Benchmark for ikunolite (Bi4S3)

### Density
| source | value | notes |
|---|---|---|
| measured | 7.97 g/cm³ | ikunolite, natural mineral, about 8% of S replaced by Se, X-ray cell |
| r2SCAN+rVV10 | 7.76 g/cm³ | calculated |
| rev-vdW-DF2 | 7.79 g/cm³ | calculated |
| r2SCAN+D4 | 7.66 g/cm³ | calculated |
| DFT-PBEsol | 8.081 g/cm³ | calculated |
| optB86b-vdW | 7.83 g/cm³ | calculated |
| DFT-r2SCAN | 7.32 g/cm³ | calculated |

### Lattice constant c
| source | value | notes |
|---|---|---|
| measured | 39.19 Å | ikunolite |
| r2SCAN+rVV10 | 39.93 Å | calculated |
| r2SCAN+D3(BJ) | 40.01 Å | calculated |
| DFT-PBEsol | 38.42 Å | calculated |

### Lattice constant a
| source | value | notes |
|---|---|---|
| measured | 4.15 Å | ikunolite |
| r2SCAN+D3(BJ) | 4.157 Å | calculated |
| r2SCAN+rVV10 | 4.164 Å | calculated |
| DFT-PBEsol | 4.155 Å | calculated |

### Volume
| source | value | notes |
|---|---|---|
| measured | 27.83 Å³/atom | diffraction |
| PET-OMAD-S (machine-learned potential) | 27.35 Å³/atom | calculated |
| DFT-PBEsol | 27.36 Å³/atom | calculated |
| optB86b-vdW | 28.23 Å³/atom | calculated |
| DFT (LDA) | 27.02 Å³/atom | calculated |
| DFT-r2SCAN | 30.19 Å³/atom | calculated |
| r2SCAN+D4 | 28.87 Å³/atom | calculated |
| rev-vdW-DF2 | 28.4 Å³/atom | calculated |
| r2SCAN+rVV10 | 28.49 Å³/atom | calculated |